Hf1 Mn1 O4 [P2/c, monoclinic] by r²SCAN+rVV10 -> largest atomic moment 2.39 μB, magnetisation 0.00 T, lead of parallel spins over the best other order -36 meV per magnetic atom
Gd3Mg5Tl4 [P2/m] by DFT (r2SCAN) -> largest atomic moment 7.29 μB, magnetisation 0.00 T, size of the spin polarisation at Fermi level 0.0 %, lead of parallel spins over the best other order -30.5 meV per magnetic atom
Ru2 Sb1 Zr1 [I4/mmm, tetragonal] by DFT (r2SCAN) -> largest atomic moment 0.53 μB, magnetisation 0.17 T, size of the spin polarisation at Fermi level 100 %, lead of parallel spins over the best other order 3 meV per magnetic atom
Cl3 Fe1 Li1 [Amm2, orthorhombic] by r²SCAN+rVV10 -> largest atomic moment 3.52 μB, magnetisation 0.24 T, lead of parallel spins over the best other order -15 meV per magnetic atom
C2 Fe1 N2 [C2/m, monoclinic] by DFT (r2SCAN) -> largest atomic moment 3.24 μB, magnetisation 0.00 T
Cu1 Ni1 O2 [C2/m, monoclinic] by r²SCAN+U -> largest atomic moment 1.64 μB, magnetisation 0.00 T
Gd1 Pt1 Si1 [Pnma, orthorhombic] by DFT (r2SCAN) -> largest atomic moment 7.06 μB, magnetisation 0.00 T, size of the spin polarisation at Fermi level 0.0 %, lead of parallel spins over the best other order -7 meV per magnetic atom
EuSiO3 [Cmc21] by DFT (r2SCAN) (remark: the magnetic order is undecided) -> largest atomic moment 6.78 μB, magnetisation 1.13 T, size of the spin polarisation at Fermi level 100 %, lead of parallel spins over the best other order 3 meV per magnetic atom
Ca3Mn4O8 [C2] by DFT (r2SCAN) -> largest atomic moment 4.10 μB, magnetisation 0.00 T, lead of parallel spins over the best other order -29.8 meV per magnetic atom
Cr3 Fe1 S6 [R3, rhombohedral] by DFT (r2SCAN) -> largest atomic moment 3.40 μB, magnetisation 0.25 T, lead of parallel spins over the best other order -145 meV per magnetic atom
Fe1 La3 O1 [Pm-3m, cubic] by DFT (r2SCAN) -> largest atomic moment 3.28 μB, magnetisation 0.00 T, size of the spin polarisation at Fermi level 0.0 %, lead of parallel spins over the best other order -146.4 meV per magnetic atom
LiMn2SnS6 [P-31m] by DFT (r2SCAN) -> largest atomic moment 3.48 μB, magnetisation 0.41 T, size of the spin polarisation at Fermi level 100 %, lead of parallel spins over the best other order 13.3 meV per magnetic atom
As1 Fe3 O6 [P1, triclinic] by r²SCAN+U -> largest atomic moment 3.90 μB, magnetisation 0.34 T, lead of parallel spins over the best other order -58 meV per magnetic atom
Ce1 Li1 Mg4 [F-43m, cubic] by DFT-PBE -> largest atomic moment 1.14 μB, magnetisation 0.00 T, size of the spin polarisation at Fermi level 0.0 %, lead of parallel spins over the best other order -19 meV per magnetic atom
CeIn4 [Imma] by DFT-PBE -> largest atomic moment 0.87 μB, magnetisation 0.00 T, size of the spin polarisation at Fermi level 0.0 %, lead of parallel spins over the best other order -7 meV per magnetic atom
Mo2 Rb5 S10 Sc3 [C2/m, monoclinic] by r²SCAN+rVV10 -> largest atomic moment 1.97 μB, magnetisation 0.00 T, lead of parallel spins over the best other order -26 meV per magnetic atom
Fe1 O1 [C2/m, monoclinic] by r²SCAN+U -> largest atomic moment 3.58 μB, magnetisation 0.05 T, size of the spin polarisation at Fermi level 83 %, lead of parallel spins over the best other order -33 meV per magnetic atom [expt.: Fe1 O1 (Fm-3m): ordered moment = 4.03 μB (for Fe, for the composition Fe₀.₉₉O, at 8 K, by neutron diffraction, on a powder)]
As2 U1 [Cmmm, orthorhombic] by hybrid DFT (HSE06) -> largest atomic moment 2.05 μB, magnetisation 0.31 T, lead of parallel spins over the best other order 29 meV per magnetic atom [expt.: As2 U1 (tetragonal, P4/nmm): ordered moment = 1.6 μB (for U, neutron diffraction)]
Cr1 La1 O3 [Im-3, cubic] by r²SCAN+U -> largest atomic moment 2.34 μB, magnetisation 0.00 T, lead of parallel spins over the best other order -88 meV per magnetic atom [expt.: Cr1 La1 O3 (Pnma): ordered moment = 2.8 μB (for Cr, give or take 0.2)]
K2Sr2Co2O7 [P-31m] by r²SCAN+U -> largest atomic moment 2.96 μB, magnetisation 0.00 T, lead of parallel spins over the best other order -210.6 meV per magnetic atom
Ge2 Mn3 Na3 Te8 [R-3m, rhombohedral] by DFT (r2SCAN) (remark: the magnetic order is undecided) -> largest atomic moment 4.40 μB, magnetisation 0.00 T, size of the spin polarisation at Fermi level 0.0 %, lead of parallel spins over the best other order -3 meV per magnetic atom
Ca2 Cl1 Cr1 O4 [Pbcm, orthorhombic] by r²SCAN+U (remark: the magnetic order is undecided) -> largest atomic moment 0.76 μB, magnetisation 0.10 T, lead of parallel spins over the best other order 0.0 meV per magnetic atom
Al2 La1 Mn2 [I4/mmm, tetragonal] by DFT (r2SCAN) -> largest atomic moment 3.72 μB, magnetisation 0.00 T, size of the spin polarisation at Fermi level 0.0 %, lead of parallel spins over the best other order -221 meV per magnetic atom
CoThI6 [P-31c] by r²SCAN+U (remark: the magnetic order is undecided) -> largest atomic moment 2.66 μB, magnetisation 0.00 T, lead of parallel spins over the best other order 0.0 meV per magnetic atom
Pr2CoPtO6 [P21/c] by r²SCAN+U (remark: 4f moments left out) -> largest atomic moment 2.55 μB, magnetisation 0.00 T, lead of parallel spins over the best other order -2 meV per magnetic atom
Ti2NbMo [F-43m] by DFT-PBE -> largest atomic moment 0.43 μB, magnetisation 0.17 T, size of the spin polarisation at Fermi level 5 %, lead of parallel spins over the best other order 2 meV per magnetic atom
Sb1 Si1 Ti6 [Pm-3, cubic] by DFT (r2SCAN) -> largest atomic moment 0.64 μB, magnetisation 0.51 T, size of the spin polarisation at Fermi level 17 %, lead of parallel spins over the best other order 3 meV per magnetic atom
Cs3 Fe2 O30 W9 [P1, triclinic] by r²SCAN+U (remark: the magnetic order is undecided) -> largest atomic moment 3.25 μB, magnetisation 0.02 T, lead of parallel spins over the best other order -5 meV per magnetic atom
Cr1 F3 [Pm-3m, cubic] by r²SCAN+U -> largest atomic moment 2.39 μB, magnetisation 0.00 T, lead of parallel spins over the best other order -60 meV per magnetic atom [expt.: Cr1 F3 (rhombohedral VF3 type, R-3c): ordered moment = 3 μB (for Cr, neutron diffraction)]
Ge1 Ir1 Na2 O6 [R3, rhombohedral] by DFT (r2SCAN) -> largest atomic moment 1.07 μB, magnetisation 0.00 T, lead of parallel spins over the best other order -51 meV per magnetic atom
Ag2 Cl6 Mo1 [R-3, rhombohedral] by r²SCAN+U+rVV10 -> largest atomic moment 1.49 μB, magnetisation 0.11 T, lead of parallel spins over the best other order 1 meV per magnetic atom
Bi2 Mn2 Ni3 O12 [R-3, rhombohedral] by DFT (r2SCAN) -> largest atomic moment 2.51 μB, magnetisation 0.24 T, lead of parallel spins over the best other order -30 meV per magnetic atom